Computed values

Crystal & Symmetry & Case & Method & Result & observed \\
\hline
Ruddlesden-Popper strontium orthotitanate & I4/mmm, no. 139 & - & r²SCAN+rVV10 & net magnetization 0.00 μB per atom & - \\
Na$_{3}$CO$_{2}$I$_{3}$ & Cmcm, no. 63 & - & DFT-PBE & net magnetization 0.00 μB per atom & - \\
europium oxychloride & P4/nmm, no. 129 & - & r²SCAN+rVV10 & average volume per atom 26.2 Å³/atom & - \\
FeAl3O6 & Cm & - & DFT-r2SCAN & net magnetization 0.00 μB per atom & - \\
cubic Laves phase LuCo$_{2}$ & - & - & DFT-PBE & ρ$_{calc}$ 10.99 g cm⁻³; E$_{coh}$ 5.01 eV atom⁻¹; D(E$_{F}$) 1.12 per eV per atom & - \\
TiVF$_{6}$ & R$\bar{3}$, no. 148 & - & r²SCAN+U & ferromagnetic stabilization energy at fixed geometry 9.1 meV per magnetic atom; change in ferromagnetic stabilization energy per 1% increase in volume -0.74 meV per magnetic atom; moment magnitude with parallel spin alignment relative to that with antiparallel alignment 1.05 & - \\
LuPtAu & F$\bar{4}$3m, no. 216 & - & DFT-PBE & average volume per atom 22.8 Å³/atom & - \\
Rb2Ag2GeS4 & C2/c & - & DFT-r2SCAN & formation energy per atom -0.80 eV atom⁻¹ & - \\
VSbO$_{5}$ & C2/c, no. 15 & element: Li & DFT-r2SCAN & average binding energy E$_{b}$ of Li in the voids of the host lattice 3.00 eV atom⁻¹; average Li intercalation voltage 3.00 V; relative volume change on filling with lithium -15.1 %; lithium uptake in atoms per formula unit 1; ΔE vs. competing phases (Li-filled host) 49 meV atom⁻¹ & - \\
HfZrS6 & Pm & - & DFT-HSE06 & theoretical VBM–CBM gap 1.95 eV & - \\
RbVTcO5 & C2/c & - & r²SCAN+U & average volume per atom 14.2 Å³/atom & - \\
KFeTe$_{2}$ & I$\bar{4}$2d, no. 122 & - & r²SCAN+rVV10 & formation energy per atom -0.52 eV atom⁻¹ & - \\
Be5Ga2Te8 & I-4m2 & - & DFT-r2SCAN & average volume per atom 25.5 Å³/atom & - \\
CaCo$_{2}$B$_{2}$ & I4/mmm, no. 139 & - & DFT-PBE & average volume per atom 12.6 Å³/atom & - \\
PdPbSn & F$\bar{4}$3m, no. 216 & - & DFT-r2SCAN & ρ$_{calc}$ 9.90 g cm⁻³; energy above the lowest-energy combination of other phases 90 meV atom⁻¹; E$_{coh}$ 3.64 eV atom⁻¹; D(E$_{F}$) 0.42 per eV per atom & - \\
CoSn-type RhPb & - & - & DFT-PBE & average volume per atom 21.6 Å³/atom & volume = 20.61 Å³/atom (diffraction) \\
RhIrB$_{2}$ & P$\bar{6}$m2, no. 187 & - & DFT-r2SCAN & ρ$_{calc}$ 12.44 g cm⁻³; E$_{coh}$ 6.49 eV atom⁻¹; D(E$_{F}$) 0.428 per eV per atom & - \\
Ca$_{2}$Mn$_{2}$SbAs$_{3}$ & Imm2, no. 44 & - & r²SCAN+rVV10 & net magnetization 0.00 μB per atom & - \\
Li$_{2}$LaBiI$_{6}$ & P2$_{1}$/m, no. 11 & - & DFT-r2SCAN & formation energy per atom -1.27 eV atom⁻¹ & - \\
CaBe$_{2}$N$_{2}$ & I4/mcm, no. 140 & - & DFT-PBE & formation energy per atom -1.09 eV atom⁻¹ & - \\
KPdCrF$_{6}$ & Imma, no. 74 & - & r²SCAN+U & ρ$_{calc}$ 3.73 g cm⁻³; energy above the lowest-energy combination of other phases 30 meV atom⁻¹ & - \\
dichlorine heptoxide & C2/c, no. 15 & - & r²SCAN+D4 & net magnetization 0.00 μB per atom & - \\
Os9Cu & P-6m2 & - & DFT-PBE & ρ$_{calc}$ 20.84 g cm⁻³; energy above the lowest-energy combination of other phases 67 meV atom⁻¹; E$_{coh}$ 7.85 eV atom⁻¹; D(E$_{F}$) 0.61 per eV per atom & - \\
lead hexafluorozirconate & Fm$\bar{3}$m, no. 225 & - & DFT-PBE & net magnetization 0.00 μB per atom & - \\
LiMnNiSi & P4/nmm, no. 129 & - & DFT-r2SCAN & formation energy per atom -0.27 eV atom⁻¹ & - \\
Li3Cr3V2S8 & P-3m1 & transition: Curie & PBE force theorem & θ$_{CW}$ (magnetic force theorem) -235 K & - \\
Ti$_{4}$CoC$_{3}$ & P6$_{3}$/mmc, no. 194 & - & DFT-r2SCAN & net magnetization 0.09 μB per atom & - \\
ThCoSb & F$\bar{4}$3m, no. 216 & - & DFT-PBE & net magnetization 0.00 μB per atom & - \\
La3ScO6 & R-3 & - & TASK & theoretical TASK lowest direct band gap minus fundamental band gap 0.03 eV & - \\
MnCoAs & P-62m & - & DFT-r2SCAN & average volume per atom 13.2 Å³/atom & - \\
RbKO & Pnma, no. 62 & - & DD-r²SCANH with spin-orbit coupling & DD-r2SCANH minimum direct gap minus fundamental gap 0.00 eV & - \\
BaAl2Se4 & I422 & - & DFT-r2SCAN & incompressibility 31 GPa & - \\